Ta<sub>2</sub>ZrS<sub>7</sub> [P2<sub>1</sub>/m, monoclinic] by r2SCAN+rVV10 -> volume 21 Å3/atom
LuTaO4 [P2/c] by HSE06 -> volume 12 Å3/atom [lab value: volume = 11.92 Å³/atom (diffraction)]